formula & symmetry & system & theory & remark & result & measured \\
\hline
SnNiF6 & #148 & uniaxially strained by -1% along [0001] & HSE06 & - & calculated band gap 5.4 eV & - \\
PdRb2Se2 & #71 & - & r²SCAN & - & volume 30 Å³ per atom & - \\
calcium hexafluorotitanate & #225 & - & rSCAN & - & calculated band gap 5.6 eV & - \\
Zn2MgSe3 & #31 & - & r²SCAN & - & electron effective mass 0.16 electron masses & - \\
Hf4PtPd & P4/mmm & +1.2% uniaxial strain along [001] & r²SCAN & - & volume 19 Å³ per atom & - \\
MgB2GeN4 & #121 & P = 16 GPa & PBEsol+D3(BJ)-ATM & - & lowest optical phonon at the zone centre (negative if imaginary) 327.9 cm⁻¹; mean electronic relative permittivity 5.285; long-wavelength refractive index (mean over directions) 2.299; birefringence (extraordinary less ordinary index) 0.104 & - \\
Al4InN2As3 & #119 & at the lattice parameters of GaAl4N2As3 & PBEsol & without LO-TO splitting & highest zone-center phonon 533 cm⁻¹ & - \\
InB3Sb4 & Cm & - & PBEsol & - & formation energy 0.5 eV per atom & - \\
BaSiSe3 & #12 & - & r²SCAN & - & lowest optical phonon at the zone centre (negative if imaginary) 33.83 cm⁻¹; mean electronic relative permittivity 5.341; long-wavelength refractive index (mean over directions) 2.311 & - \\
Co3Ag3O4 & R-3m & - & PET-OMat-S (machine-learned potential) & not the ground state & elastic constant C11 55.91 GPa; elastic constant C12 44.97 GPa; elastic constant C13 13.82 GPa; elastic constant C33 33.99 GPa; elastic constant C44 -0.10 GPa & - \\
Ge2N2O & Cmc21 & - & PBEsol & - & volume 14 Å³ per atom & volume 13.68 Å³/atom (diffraction) \\
NiPd2Sc3 & #123 & uniaxially strained by -2% along [110] & MACE-MPA-0 (machine-learned potential) & - & volume 17 Å³ per atom & - \\
Bi4Se4Br3Cl & #8 & - & r2SCAN+D3(BJ) & without LO-TO splitting & highest zone-center phonon 198 cm⁻¹ & - \\
Zn2Ca3Na & #99 & - & PBEsol & - & volume 29 Å³ per atom & - \\
Cd2BaSb & #99 & at the lattice parameters of BaIn2Sb & SCAN+rVV10 & - & calculated band gap 0.0 eV & - \\
Ba3GeS4O & #160 & - & HSE06 & doubtful & hole mass (harmonic mean over directions) 1.678 m_e & - \\
KH2I & P21/m & - & SCAN+rVV10 & - & electron effective mass 0.48 electron masses & - \\
Ga2CO & R-3m & - & r2SCAN50 & - & calculated smallest direct gap 2.945 eV & - \\
Cd2PbSe3 & #44 & - & r²SCAN & - & volume 32 Å³ per atom & - \\
NbN & Cm & - & r²SCAN & - & mean distance from the Nb site to its 5 nearest neighbours 2.166 Å & - \\
Bi2Mg4AsPO12 & #38 & P = 1.5 GPa & SOGGA & - & volume 12 Å³ per atom & - \\
InAu2Y2 & #65 & - & r²SCAN & without LO-TO splitting & highest zone-center phonon 153 cm⁻¹ & - \\
Hf6NiPt & Pm-3 & - & LAK & - & density of states within about 0.2 eV of the Fermi level 1.121 states/eV per atom & - \\
KAlS2 & I-4m2 & - & PBEsol & without LO-TO splitting & highest zone-center phonon 491 cm⁻¹ & - \\